Simulation summary

When trigonal CoNiTe2 (P-3m1, trigonal) is calculated with CHGNet 0.3.0 (machine-learned potential), the atomic volume is 18.1 Å3/atom.

We ran SevenNet-l3i5 (machine-learned potential) on rhombohedral Sn2Si3C2Ge3 (R3m, rhombohedral) (remark: doubtful: it relaxed to a cell whose proportions differ from the given one's by over 8%) and found that its atomic volume is 19.2 Å3/atom.

When monoclinic Al4P2AsSb (Cm, monoclinic) is calculated with GFN1-xTB (tight binding), the atomic volume is 22.1 Å3/atom.

We ran PBE on tetragonal HfNbO4 (P-4m2, tetragonal) and found that its atomic volume is 11.0 Å3/atom.

When NaLiSb2Se4 (Pmm2) (+2% uniaxial strain along [001]) is calculated with PBEsol, the atomic volume is 24.3 Å3/atom.

We ran r2SCAN on monoclinic Sn2Si3GeN8 (Pm, monoclinic) and found that its atomic volume is 12.5 Å3/atom.

When orthorhombic YSc2In2N5 (Immm, orthorhombic) ((001) biaxial strain, ε = +1.6%) is calculated with MACE-MPA-0+D3(BJ) (machine-learned potential), the atomic volume is 12.7 Å3/atom.

When trigonal TlGaSeTe (P3m1, trigonal) is calculated with PBE+D3(BJ), the atomic volume is 30.1 Å3/atom.

When monoclinic HfNb2TiSi8 (Cm, monoclinic) is calculated with PBEsol, the atomic volume is 14.8 Å3/atom.

We ran PBE on FeCo2Te4 (C2/m) (at 10 GPa) and found that its atomic volume is 18.0 Å3/atom.

We ran PBE on zincblende Si0.5Ge0.5 (F-43m, cubic) ((001) biaxial strain, ε = -1.5%) and found that its atomic volume is 21.6 Å3/atom.

We ran PBEsol+D3(BJ) on CeB6 (Pm-3m) and found that its atomic volume is 9.6 Å3/atom. When it is measured, the volume is 10.16 Å³/atom (338 K, diffraction).

When trigonal GaAlAsSb (P3m1, trigonal) ((0001) biaxial strain, ε = +0.8%) is calculated with LDA, the atomic volume is 25.4 Å3/atom.

We ran LDA on orthorhombic ordered In0.5Ga0.5N (Pmc21, orthorhombic) and found that its atomic volume is 13.1 Å3/atom.

We ran PBEsol on rhombohedral zinc tin nitride (R3m, rhombohedral) ((0001) biaxial strain, ε = -1%) and found that its atomic volume is 13.3 Å3/atom.

We ran PET-OMat-S (machine-learned potential) on monoclinic TaNb3As2P2 (Cm, monoclinic) (-1.6% strain applied along the [010] axis) and found that its atomic volume is 16.9 Å3/atom.

We ran SevenNet-l3i5+D3(BJ) (machine-learned potential) on trigonal ordered Cd0.5Zn0.5Se (P3m1, trigonal) and found that its atomic volume is 25.7 Å3/atom.

When trigonal Tl2LiInCl6 (P-3m1, trigonal) (at 2 GPa) is calculated with LDA, the atomic volume is 22.2 Å3/atom.

When NaCl-type indium antimonide ((001) biaxial strain, ε = +1%) is calculated with SevenNet-l3i5 (machine-learned potential), the atomic volume is 29.4 Å3/atom. In the lab, unstrained InSb (F-43m) shows a volume of 34.12 Å³/atom (diffraction).

We ran PBE+D3 on orthorhombic lead sesquioxide (Cmcm, orthorhombic) (+2% strain applied along the [100] axis) and found that its atomic volume is 16.1 Å3/atom. Measurements on unstrained Pb2O3 (P21/c) find a volume of 15.28 Å³/atom (diffraction).

We ran AM05 on orthorhombic RhAgCuIn (Pmmm, orthorhombic) and found that its atomic volume is 15.2 Å3/atom.

We ran PBEsol on YNbSi4 (I4/mmm) and found that its atomic volume is 18.3 Å3/atom.

We ran r2SCAN on rhombohedral PdCoSi4 (R-3m, rhombohedral) (at 10 GPa) and found that its atomic volume is 13.3 Å3/atom.

When B2 TiAl (Pm-3m) is calculated with PBEsol, the atomic volume is 15.7 Å3/atom.

When CaF2 (Fm-3m) (-1% biaxial strain in the (001) plane) is calculated with PBEsol, the atomic volume is 13.1 Å3/atom. When unstrained CaF2 (Fm-3m) is measured, the volume is 13.59 Å³/atom (diffraction).

When PbSn4Se5 (I4/mmm) (+2.4% uniaxial strain along [100]) is calculated with PBE, the atomic volume is 28.5 Å3/atom.

We ran GFN1-xTB (tight binding) on Mo3VS7Se (Cm) (at 6 GPa) and found that its atomic volume is 15.7 Å3/atom.

When tetragonal Hf2ZrNbO8 (P-4m2, tetragonal) (+0.75% strain applied along the [110] axis) is calculated with PBE, the atomic volume is 11.2 Å3/atom.

When Ba3Al2SnO8 (Cm) is calculated with PBEsol, the atomic volume is 13.6 Å3/atom.

When fluorite-type nickel disilicide is calculated with PBEsol, the atomic volume is 13.0 Å3/atom. Experimentally, it has a volume of 13.17 Å³/atom (diffraction).

We ran rev-vdW-DF2 on orthorhombic InB2N3 (Cmcm, orthorhombic) and found that its atomic volume is 10.4 Å3/atom.

When orthorhombic Al2NAs (Pmn21, orthorhombic) (+1% strain applied along the [100] axis) is calculated with PET-MAD-S 1.6 (machine-learned potential), the atomic volume is 15.5 Å3/atom.